Computed values

Q: What does r2SCAN+U+rVV10 give for Ca4VO5 (R-3m)?
A: The maximum atomic magnetic moment μ_max is 2.23 μB, the volume magnetization μ_0M is 0.00 T and the lowest energy among non-FM spin configurations, referenced to FM is -88 meV per magnetic atom.

Task: estimate the r²SCAN result for Na2Li3AuSb2 (P6_3/mmc) (ISPIN = 1).
Answer: density 4.58 g/cm³ and cohesive energy (E_coh) 2.49 eV/atom

Q: What does r²SCAN give for ScAlCO (P6_3mc)?
A: The V/N is 11.6 A^3/atom.
In experiments on ScAlCO (R-3m), the volume is 11.55 Å³/atom (293 K, diffraction).

Task: estimate the r²SCAN result for Sn5GeAs4 (P3m1).
Answer: V/N 29.9 A^3/atom

Q: What does r2SCAN+U give for NaBeCrF5 (C2/c)?
A: The net magnetic moment μ is 0.00 μ_B/atom.

Q: What does HSE06 give for Cs2AgCuF8 (Immm)?
A: The calculated band gap E_g is 3.65 eV.

Q: What does r²SCAN give for KTl3Cl4 (P4/mmm)?
A: The electronic part of the relative permittivity at the r²SCAN level is 4.30.

Q: What does HSE06 give for Li2SrP4O12 (C2)?
A: The calculated E_g (direct) is 7.41 eV and the density is 2.69 g/cm³.

Q: What does r2SCAN+rVV10 give for Hg3Mn2Se5 (I-4m2)?
A: The formation enthalpy is -0.49 eV/atom.

Q: What does r2SCAN+rVV10 give for Mg2CrV2O6 (C2)?
A: The maximum atomic magnetic moment μ_max is 2.34 μB, the volume magnetization μ_0M is 0.22 T and the lowest energy among non-FM spin configurations, referenced to FM is -94.1 meV per magnetic atom.

Task: estimate the r²SCAN result for GdPt2Cd5 (Amm2) (remark: the magnetic order is undecided).
Answer: net magnetic moment μ 0.00 μ_B/atom

Task: estimate the r²SCAN result for Zr2AuZn2Al3 (Fmm2).
Answer: density 7.21 g/cm³, ΔE vs. competing phases 27 meV atom⁻¹, cohesive energy (E_coh) 4.08 eV/atom and DOS at the Fermi level 0.30 per eV per atom

Task: estimate the r2SCAN+U+rVV10 result for Fe2Cl3 (Cm).
Answer: V/N 21.3 A^3/atom

Q: What does r²SCAN give for TiNbVMoC4 (P3m1)?
A: The B_0 is 308 GPa.

Task: estimate the r2SCAN+U+rVV10 result for Li3TiCl6 (C2/m) (remark: the magnetic order is undecided).
Answer: net magnetic moment μ 0.10 μ_B/atom

Task: estimate the HSE06 result for Be2PdS3 (P4_2/mmc).
Answer: calculated band gap E_g 2.49 eV